Al2SeS (P21/m) by r²SCANh => calculated band gap 2.09 eV
dry ice (CO2), at a pressure of 1.5 GPa by r²SCAN+D3(BJ) => volume 12.4 Å³/atom [experiment: CO2 (Pa-3) at ambient pressure: volume 14.82 Å³/atom (150 K, diffraction)]
SrHgF4 (Cmcm) by r2SCAN (remark: doubtful) => calculated smallest direct gap 2.101 eV
Co2RhMgC (#123), biaxially strained by +2.25% in the (001) plane, cell otherwise fixed by PBEsol => mean distance to the nearest neighbour 2.092 Å, shortest distance from C to its first shell of neighbours 1.917 Å, longest distance from C to its first shell of neighbours 2.001 Å
Lu8AsP3Sb4 (#139) by r2SCAN => volume 24.9 Å³/atom
NbVCrN3 (#107) by LDA => formation energy -1.11 eV/atom
Pt (#225) by vdW-DF-cx => elastic constant C44 90.39 GPa, Poisson's ratio (Hill average) 0.389, longitudinal speed of sound in a polycrystal 4.196 km/s, transverse speed of sound in a polycrystal 1.791 km/s, elastic Debye temperature 243.7 K [experiment: C44 76.5 GPa (single crystal, 300 K), Poisson's ratio 0.38 (293 K), longitudinal speed of sound 3.96 km/s (polycrystal, 293 K), transverse speed of sound 1690 m/s (fcc), Debye temperature 240 K (fcc)]
Ba2CN2Cl2 (#12) by HLE17 => electron effective mass 2.04 m_e
C4H20B4Cl2N2O6 (P-1) by HSE06+D3 (remark: doubtful: two programs disagree under rVV10) => lattice constant a 5.270 Å, lattice constant c 9.128 Å, shortest distance from Cl to its first shell of neighbours 2.073 Å
Sc4ZnAs4S (#160) by WC => calculated band gap 1.26 eV
AgCa2LiCl6 (#146), at a pressure of 1.5 GPa by r2SCAN (remark: doubtful) => hole mass (harmonic mean over directions) 3.975 m_e
MgGe2O5 (#63) by LDA (remark: doubtful: it includes the strain energy of another functional's geometry) => formation energy -2.19 eV/atom
ZnTe (#181), biaxially strained by -3.6% in the (11-20) plane, cell otherwise fixed by WC => hole mass (harmonic mean over directions) 0.163 m_e, energy relative to the unstrained cell 31.05 meV/atom, mean in-plane stress, positive in tension -5.845 GPa [experiment: unstrained ZnTe (zincblende, F-43m): hole mass 0.65 m_e]
SnNiCo2 (#123) by HSE06 (remark: doubtful: it relaxed to a cell whose proportions differ from the given one's by over 8%) => bulk modulus 137 GPa
AlMg2SbN4 (#31) by r2SCAN => electron effective mass 0.25 m_e
Cd4Pb2Se3Te3 (#8) by r²SCAN-L (remark: doubtful: it includes the strain energy of another functional's geometry) => formation energy -0.49 eV/atom
CdLi2SiS2Se2 (#7) by SevenNet-l3i5 (machine-learned potential) => transverse speed of sound in a polycrystal 2.095 km/s, elastic Debye temperature 246.1 K
PdRbCsC2 (#156) by PBEsol => formation energy 0.06 eV/atom
Pb3MgS2SeTe (#107), uniaxial strain ε = +0.8% along [110] by PBEsol => calculated smallest direct gap 0.455 eV
Rh2Cr (#139) by HSE12s => volume 12.7 Å³/atom
Al8Ni2Co (#2), in the unit cell of CoNi2Sn8 by r2SCAN => mean distance to the nearest neighbour 2.428 Å, mean distance from the Al site to its first shell of neighbours 2.536 Å
Y2S2Se (#71), in the unit cell of Bi2S2Se by TASK (remark: doubtful) => hole mass (harmonic mean over directions) 0.869 m_e
Mo2ZnO4 (Fd-3m), -1.5% uniaxial strain along [110] by PBEsol+DMFT => largest lasting moment of a d shell in the paramagnet 0.517 μB, largest instantaneous moment of a d shell 1.804 μB, mass enhancement of the quasiparticles 1.541
Pd4MnTiHf6 (#107), [110]–[001] shear strain: +1.5% by PET-OMat-S (machine-learned potential) (remark: not the ground state) => energy relative to the unstrained cell 0.773 meV/atom, shear stress 0.897 GPa
C18H12IN3O3 (#2) by HSE06+D3 => calculated band gap 3.02 eV
Zr3TiSe8 (Cmmm) by sX-LDA => calculated band gap 0.19 eV
YbCl2 (Pnnm), on the lattice of YbBr2 by HSE06 (remark: 4f levels left out) => calculated band gap 6.22 eV
SrTl2MoWO8 (R3m) by PBEsol => hole mass (harmonic mean over directions) 1.144 m_e
CoPt2Ni (P4/mmm) by EAM (force field) => volume 12.7 Å³/atom
Cs2SiAsP (#46) by PBEsol => calculated band gap 1.11 eV
C4H8N10O8 (#2) by r²SCAN+D3(BJ) => lattice constant a 5.764 Å, lattice constant b 7.297 Å, lattice constant c 8.185 Å, density 1.897 g/cm³, mean distance to the nearest neighbour 1.197 Å, shortest distance from O to its first shell of neighbours 1.223 Å [experiment: a = 5.769, b = 7.321, c = 8.406 Å (single crystal, 296 K, single-crystal X-ray diffraction, on the paper's own axes)]
PbSnCaSrTe4 (#10) by HSE06 => calculated smallest direct gap 1.743 eV, hole mass (harmonic mean over directions) 0.307 m_e